Computed values

Crystal, Symmetry, System, Method, Remark, Result, measured
GeSc2Te4, R-3m, -, r2SCAN+rVV10, doubtful: it includes the strain energy of another functional's geometry, enthalpy of formation -0.36 eV/atom, -
orthorhombic Na4SeSO8, #22, "ε_[100] = -2.4%, uniaxial", HSE06+D3(BJ), -, computed lowest direct band-gap energy E_dir 6.026 eV, -
α-PbO, P4/nmm, -, PBE+D3(BJ), -, computed lowest direct band-gap energy E_dir 2.120 eV, "smallest direct gap = 2.84 eV (300 K, optical absorption)"
monoclinic AgCu4, #12, (100)-plane biaxial strain: -1%, DFT (r2SCAN), -, N(E) within ~0.2 eV of EF 0.281 states/eV per atom; E_strained − E_unstrained 1.217 meV atom⁻¹; mean in-plane stress σ∥ (positive = tensile) -1.495 GPa, -
monoclinic Nb2W2Se7Te, #8, (100)-plane biaxial strain: +1.5%, PBE+D3(BJ), -, computed energy band gap 0.00 eV, -
hexagonal Ni6PSn2, #189, -, MACE-MPA-0 (machine-learned potential), -, enthalpy of formation -0.27 eV/atom, -
rhombohedral SrZnSeTe, #160, -, DFT (PBEsol), -, hole effective mass mh* harmonically averaged over directions 0.447 m0, -
anatase-type zirconia, #141, -, DFT (PBEsol), -, atomic volume 14.2 Å3/atom, ZrO2 (P21/c): volume = 11.74 Å³/atom (diffraction)
tetragonal lead titanate, #99, -, hybrid DFT (HSE06), -, computed lowest direct band-gap energy E_dir 3.913 eV, -
VCoSi, F-43m, -, DFT (PBEsol), without LO-TO splitting, highest phonon wavenumber at q = 0 (without LO–TO splitting) 374 1/cm, -
trigonal CrFeCN, #156, (0001)-plane biaxial strain: -2.4%, DFT (PBE), -, atomic volume 9.6 Å3/atom, -
Rb2FCl, Pma2, -1% uniaxial strain along [100], DFT (PBE), -, atomic volume 32.9 Å3/atom, -
hexagonal cesium chloride, #194, -, DFT (PBEsol), -, energy relative to the rock-salt phase 44.09 meV atom⁻¹, -
Ga2PAs, P3m1, -, PET-OMat-S+D3(BJ) (machine-learned potential), -, bulk modulus K 73 GPa, -
rhombohedral Ga2Al5As5Sb2, #160, -, PET-OMAD-S (machine-learned potential), -, G_VRH 32.77 GPa; VRH-averaged elastic modulus E 83.26 GPa, -
cubic TaMo3C4, #221, keeping the TaV3C4 lattice, MACE-MPA-0 (machine-learned potential), -, G_VRH 226.6 GPa; VRH-averaged elastic modulus E 591.5 GPa; elastic stiffness constant C11 1030 GPa; elastic stiffness constant C12 244.1 GPa; elastic stiffness constant C44 154.0 GPa, -